Computed values

compound; space group; case; theory; plasma energy of the free electrons [eV]; measured
niobium digermanide; No. 180; -; r2SCAN, from the optical spectrum; 3.41; -
Ta6S; No. 2; -; r2SCAN, from the optical spectrum; 2.00; -
Ta2Hf; No. 194; -; r2SCAN, from the optical spectrum; 3.20; -
LaCaGe3; No. 63; -; r2SCAN, from the optical spectrum; 2.98; -
Sc5S7; No. 12; -; r2SCAN, from the optical spectrum; 2.05; -
ZrSeBr; No. 59; -; r2SCAN, from the optical spectrum; 3.81; -
AlHf3C2 MAX phase; No. 194; -; r2SCAN, from the optical spectrum; 3.71; -
Ti3VC4; Cmmm; -; r2SCAN, from the optical spectrum; 4.64; -
Mo5Ti; No. 12; -; r2SCAN+D4, from the optical spectrum; 6.28; -
Nb2LaRb2O7; No. 63; -; r2SCAN, from the optical spectrum; 2.38; -
Co4Fe3Si; No. 139; -; r2SCAN, from the optical spectrum; 5.76; -
Co2Fe7; No. 164; -; r2SCAN, from the optical spectrum; 6.04; -
Al4Fe5Si; No. 12; wavelength: 633, thickness: 10; r2SCAN, from the optical spectrum; 3.30; -
Th3Y; No. 12; -; r2SCAN+rVV10, from the optical spectrum; 5.08; -
In2NiY; No. 63; -; r2SCAN+rVV10, from the optical spectrum; 3.77; -
CuNbGe; No. 129; -; r2SCAN, from the optical spectrum; 2.54; -
Tl2Cs4O; No. 166; -; r2SCAN, from the optical spectrum; 0.70; -
CdTi2C MAX phase; -; wavelength: 555, thickness: 200; PBEsol, from the optical spectrum; 4.07; -
Cr3Cu3Te8; No. 166; -; r2SCAN, from the optical spectrum; 2.36; -
Nb5Sr2O9; No. 123; -; r2SCAN, from the optical spectrum; 3.09; -
TlLa3O; No. 221; -; r2SCAN, from the optical spectrum; 3.83; -
Ag5Al3; C2/m; -; r2SCAN, from the optical spectrum; 6.64; -
Bi2CoY6; No. 189; -; r2SCAN, from the optical spectrum; 1.89; -
Pb7Hg; No. 225; -; r2SCAN, from the optical spectrum; 6.06; -
NbZrN2; No. 166; -; r2SCAN, from the optical spectrum; 7.98; -
Bi4Sc5Te; No. 87; -; r2SCAN, from the optical spectrum; 3.05; -
NbTiN2; No. 123; -; r2SCAN, from the optical spectrum; 9.16; Ti0.5Nb0.5N (alloy, Fm-3m): plasma energy = 8.57 eV (film, ellipsometry)
RhCuGa2; Cmme; -; r2SCAN, from the optical spectrum; 2.28; -
Ti2HfN3; No. 71; -; r2SCAN, from the optical spectrum; 6.98; -
HfNbN; P4/nmm; wavelength: 555, thickness: 200; PBEsol, from the optical spectrum; 4.84; -
β-diniobium nitride; -; wavelength: 747, thickness: 10; r2SCAN+rVV10, from the optical spectrum; 3.92; -
Hf2CuGa3; Cm; -; r2SCAN, from the optical spectrum; 3.70; -